| Compound | Symmetry | Functional | Remark | Computed band gap [eV] | experiment |
|---|---|---|---|---|---|
| NiSc24Se24S23 | P1 | HSE06 | - | 1.3 | - |
| Lu8Bi7TeO32 | C2 | r²SCANh | - | 0.0 | - |
| UN2 | Fm-3m | HSE06 | - | 1.5 | - |
| Ba2Zn2P3 | C2/m | HSE06 | - | 0.6 | - |
| Ag2InAlTe4 | I-4 | HSE06 | - | 1.5 | - |
| Ag2CdSiSe2S2 | C2 | HSE06 | - | 1.8 | - |
| indium vanadate (InVO4) | I-4 | G0W0 with spin-orbit coupling | - | 5.7 | - |
| Ca2Bi2Se5 | Pnma | HSE06 | - | 1.3 | - |
| strontium zinc oxide (SrZnO2) | Pnma | DD-RSH-CAM with spin-orbit coupling | - | 5.3 | SrZnO2 (Pnma): band gap 3.95 eV (nanostructure, optical absorption edge) |
| double perovskite Ba2DySbO6 | - | r2SCAN | 4f levels left out | 4.6 | band gap 4.52 eV (UV-Vis reflectance) |
| GdV2O4 | I4_1/amd | HSE06 | - | 0.0 | - |
| gallium antimonide (GaSb) | - | QSGW | - | 1.0 | band gap 0.67 eV |
| ordered In0.75Ga0.25Sb | I-42m | HSE06 | - | 0.4 | - |
| MgHg2Te3 | Cc | HSE06 | - | 1.0 | - |
| HfPt2Zn4 | I4/mmm | r2SCAN | - | 0.0 | - |
| InAsSe | P2_1/m | HSE06 | - | 0.9 | - |
| SnO(SO4) | C2/c | r²SCANh | - | 4.8 | - |
| LiSrBS3 | Pnma | HSE06 | - | 3.4 | - |
| HgCdSe2 | P-4m2 | HSE06 | - | 0.6 | - |
| ordered Hg0.25Zn0.75Se | Pmn2_1 | HSE06 | - | 1.7 | - |
| Si2BP | I-42d | GW (G0W0@r²SCAN) | - | 1.1 | - |
| BaCdAs2O7 | P-1 | r²SCAN+rVV10 | - | 3.5 | - |
| Tl2TiO3 | Pnma | HSE06 | - | 1.2 | - |
| MgInGaTe4 | I-4 | HSE06 | - | 2.1 | - |
| LaPO4 | P21/c | DD-r²SCANH with spin-orbit coupling | - | 9.2 | band gap 8.7 eV |
| OsGe32Si31 | P-43m | HSE06 | - | 1.1 | - |
| Er3PdGe3 | C2/m | r2SCAN | 4f levels left out | 0.0 | - |
| RhTaO4 | I4_1md | HSE06 | - | 2.7 | - |
| MgSnF4 | C2 | HSE06 | - | 4.5 | - |
| Ti12Sn3O30(NO2) | C2 | r²SCANh | - | 2.5 | - |
| Y2CoGe6 | Cmmm | r2SCAN | - | 0.0 | - |
| Sc17NbMo3O36 | P1 | HSE06 | - | 1.7 | - |